Computed values

When Hf2V3Co [R-3m, #166] (at 5 GPa) is calculated with SCAN, the calculated E_gap is 0.00 eV.
When C10H12As2 [P-1, #2] is calculated with B1WC, the calculated E_gap is 3.76 eV.
When Cd2SiGeO6 [R-3, #148] (R-3 order with 100% unlike pairs) is calculated with DFT-r2SCAN, the calculated E_gap is 2.63 eV.
We ran DFT (LDA) on A15 V3Si [Pm-3n] (-0.75% uniaxial strain along [111]) and found that its calculated E_gap is 0.00 eV. When unstrained V3Si (Pm-3n) is measured, the band gap is 0 eV (a metal, no gap).
We ran DFT-HSE06 on ZnGaF5 [Immm, #71] (+3% uniaxial strain along [100]) and found that its calculated E_gap is 6.34 eV.
When In3Ba2SrAsSb2 [Amm2, #38] (on the lattice of Na3Ba2SrAsSb2) is calculated with DFT-HSE06, the calculated E_gap is 0.00 eV.
When ordered Si0.5Ge0.4Sn0.1 [Imm2, #44] (-1.2% uniaxial strain along [001]) is calculated with DFT-HSE06, the calculated E_gap is 0.61 eV.
We ran DFT-HSE06 on SnCl2F [I4/mmm] (at 2 GPa) and found that its calculated E_gap is 1.95 eV.
We ran DFT-r2SCAN on CoPtGa8 [Cmmm, #65] (on the lattice of CoPtSn8) and found that its calculated E_gap is 0.00 eV.
We ran HSE06+D3(BJ) on silicon monosulfide [Imma, #74] and found that its calculated E_gap is 0.96 eV.
When Ag2InSbSe4 [I-4m2, #119] (+1% biaxial strain in the (001) plane, other dimensions held) is calculated with DFT-HSE06, the calculated E_gap is 0.00 eV.
We ran DFT-r2SCAN on MgV5O12 [C2, #5] (+2% uniaxial strain along [100], other dimensions held) and found that its calculated E_gap is 0.17 eV.
When Ca2Cu2CoO2S2 [I4/mmm, #139] (on the lattice of Sr2Cu2CoO2S2) is calculated with DFT-HSE06, the calculated E_gap is 0.00 eV.
We ran r²SCAN+D3(BJ) on Sb4S3Se2Te [P3m1, #156] and found that its calculated E_gap is 0.50 eV.
We ran HISS on Ir4Pt6Ni2CuAu3 [P1, #1] (on the lattice of Co4Pt6Ni2CuAu3) and found that its calculated E_gap is 0.00 eV.
We ran DD-RSH-CAM on C6H9BrN2Se2 [C2/c, #15] and found that its calculated E_gap is 5.02 eV.
We ran DFT-r2SCAN on cubic SRO [Pm-3m, #221] and found that its calculated E_gap is 0.00 eV. Experimentally, SrRuO3 (Pnma) has a band gap of 0 eV (a metal, no gap).
When Mg3Cd2ZnS6 [P3m1, #156] is calculated with M06-SX, the calculated E_gap is 2.98 eV.
When Nb4Ta3Mo2 [P-3m1] (at 2 GPa) is calculated with DFT-HSE06, the calculated E_gap is 0.00 eV.
We ran DFT-HSE06 on Cr3Si-type Nb3Pt (-2% biaxial strain in the (110) plane) and found that its calculated E_gap is 0.00 eV. In the lab, unstrained Nb3Pt (A15, Pm-3n) shows a band gap of 0 eV (a metal, no gap).
When Nb2ZrTaW4Si4 [Amm2, #38] is calculated with DFT-HSE06, the calculated E_gap is 0.00 eV.
When Sc4SbS2 [Cmcm, #63] (-1.5% biaxial strain in the (001) plane) is calculated with HISS, the calculated E_gap is 0.00 eV.
When Sr2Cu2Al [R-3m, #166] (-2.4% biaxial strain in the (0001) plane) is calculated with r²SCAN+SOC, the calculated E_gap is 0.00 eV.
We ran HISS on YScTi2V2Ir4 [C222] (-1.5% biaxial strain in the (001) plane) and found that its calculated E_gap is 0.00 eV.